Computed values

At the HSE06 level, iodine on the sulfur site (I_S) (site 1 of 2) in a sheet of Mo₂S₂SeTe (1 out of 12) shows a calculated largest energy gap near the Fermi level of 1.497 eV and a calculated occupied-unoccupied gap of 0.000 eV.
At the LDA level, strontium on the lanthanum site (Sr_La) in rhombohedral perovskite LaGaO₃ (1 out of 8) shows a calculated largest energy gap near the Fermi level of 3.613 eV and a calculated occupied-unoccupied gap of 0.000 eV. In the lab, undoped LaGaO3 (Pnma) shows a band gap of 4.4 eV.
According to HSE06, monoclinic MnGe₂Cl₆ in C2/m has a calculated largest energy gap near the Fermi level of 3.808 eV, a calculated occupied-unoccupied gap of 3.808 eV and a maximum spin magnetic moment on a single atom of 4.564 Bohr magnetons.
At the r2SCAN level, arsenic on the oxygen site (As_O) (site 3 of 4) in orthorhombic Bi₂Al₄O₉ in Pbam (1 out of 18) shows a calculated largest energy gap near the Fermi level of 0.880 eV and a calculated occupied-unoccupied gap of 0.880 eV.
According to HSE06, rhombohedral K₃TaSeTe₃ in R3m has a calculated largest energy gap near the Fermi level of 2.053 eV and a calculated occupied-unoccupied gap of 2.053 eV.
At the HSEsol level, Sn substituting for Mg in MgAl2O4 spinel in Fd-3m (1 in 8) shows a calculated largest energy gap near the Fermi level of 3.780 eV and a calculated occupied-unoccupied gap of 3.302 eV.
According to HSE12, antimony on the aluminum site (Sb_Al) in orthorhombic AgAlO₂ in Pna2₁ (1 out of 8) has a calculated largest energy gap near the Fermi level of 2.715 eV and a calculated occupied-unoccupied gap of 2.715 eV. When undoped AgAlO2 (orthorhombic β, Pna21) is measured, the band gap is 2.95 eV.
According to HSE06, germanium on the sulfur site (Ge_S) (site 2 of 3) in orthorhombic Ag₃PS₄ in Pmn2₁ (1 out of 16) has a calculated largest energy gap near the Fermi level of 1.456 eV and a calculated occupied-unoccupied gap of 1.456 eV. Measurements on undoped Ag3PS4 (Pmn21) find an optical gap of 2.43 eV (at room temperature, by diffuse reflectance).
At the HSE06 level, Al6As5Sb in C222 shows a calculated largest energy gap near the Fermi level of 1.836 eV and a calculated occupied-unoccupied gap of 1.836 eV.
At the WC level, orthorhombic InGaAl₂P₄ in P222₁ shows a calculated largest energy gap near the Fermi level of 1.388 eV and a calculated occupied-unoccupied gap of 1.388 eV.
At the PBEsol level, platinum on the molybdenum site (Pt_Mo) in rocksaline MgMoN₂ (1 out of 8) shows a calculated largest energy gap near the Fermi level of 0.261 eV and a calculated occupied-unoccupied gap of 0.000 eV.
According to LDA, cadmium on the tin site (Cd_Sn) (6-fold site) in monoclinic Sn₃O₄ in P2₁/c (1 out of 12) has a calculated largest energy gap near the Fermi level of 1.215 eV and a calculated occupied-unoccupied gap of 0.000 eV. As measured, Sn3O4 (P21/c) has a band gap of 2.61 eV (nanostructure, diffuse reflectance).
According to DD-r²SCANH, lutetium on the barium site (Lu_Ba) (6-fold site) in palmierite-type Ba₃Nb₂O₈ (1 out of 12) (remark: doubtful: the k-mesh, or the interpolation on it, may be too coarse) has a calculated largest energy gap near the Fermi level of 5.934 eV, a net magnetic moment of the simulation cell (spin only) of 1 Bohr magnetons and a maximum spin magnetic moment on a single atom of 0.028 Bohr magnetons.
According to B1WC, tellurium on the chlorine site (Te_Cl) (next to 1 Mn) in tetragonal Fr₂MnCl₄ in I4/mmm (1 out of 16) has a calculated largest energy gap near the Fermi level of 2.545 eV, a calculated occupied-unoccupied gap of 1.248 eV, a net magnetic moment of the simulation cell (spin only) of 1 Bohr magnetons and a maximum spin magnetic moment on a single atom of 4.507 Bohr magnetons.
At the PBEsol level, neutral phosphorus on the aluminum site (P_Al) (site 5 of 5) in orthorhombic GaAl₅P₃As₃ in Pmm2 (periodic cell with 24 atoms) shows a calculated largest energy gap near the Fermi level of 0.472 eV and a calculated occupied-unoccupied gap of 0.000 eV.
At the r²SCAN+D4 level, bromine on the selenium site (Br_Se) in monoclinic BaAg₂SiS₃Se in Cm (1 out of 4) shows a calculated largest energy gap near the Fermi level of 0.943 eV and a calculated occupied-unoccupied gap of 0.000 eV.
At the r²SCANh level, Gd substituting for Ba (site 1 of 2) in BaTiO3 in C2221 (1 in 6) shows a calculated largest energy gap near the Fermi level of 2.905 eV and a calculated occupied-unoccupied gap of 0.000 eV. When undoped BaTiO3 (perovskite) is measured, the band gap is 3.4 eV (thermal gap (electron-hole ionisation enthalpy), extrapolated to 0 K).
At the HISS level, a neutral Fe vacancy in FeCl4 in Cmmm (40-atom cell) (remark: doubtful) shows a calculated largest energy gap near the Fermi level of 0.672 eV, a calculated occupied-unoccupied gap of 0.672 eV, a net magnetic moment of the simulation cell (spin only) of 4 Bohr magnetons and a maximum spin magnetic moment on a single atom of 3.663 Bohr magnetons.
According to LDA, orthorhombic InGa₄Te₇ in Pmn2₁ has a calculated largest energy gap near the Fermi level of 0.830 eV and a calculated occupied-unoccupied gap of 0.000 eV.
At the HSE06 level, a neutral thallium monovacancy (V_Tl) in tetragonal Tl₂HgSiSe₄ in I-42m (periodic cell with 32 atoms) shows a calculated largest energy gap near the Fermi level of 1.905 eV and a calculated occupied-unoccupied gap of 0.000 eV.
At the HSE06 level, rhombohedral In₃Ga₃WO₁₂ in R3 shows a calculated largest energy gap near the Fermi level of 3.841 eV and a calculated occupied-unoccupied gap of 3.841 eV.
According to HSE06, arsenic on the aluminum site (As_Al) in elpasolite-type Rb₂NaAlF₆ (1 out of 4) has a calculated largest energy gap near the Fermi level of 6.548 eV and a calculated occupied-unoccupied gap of 6.548 eV.
At the HSE06 level, rhombohedral ZnBi₂MnO₆ in R3 shows a calculated largest energy gap near the Fermi level of 2.241 eV, a calculated occupied-unoccupied gap of 2.241 eV and a maximum spin magnetic moment on a single atom of 2.732 Bohr magnetons.
At the LAK level, mercury on the cadmium site (Hg_Cd) (site 3 of 3) in monoclinic Cd₃Zn₂S₃Te₂ in Cm (1 out of 9) shows a calculated largest energy gap near the Fermi level of 0.384 eV and a calculated occupied-unoccupied gap of 0.384 eV.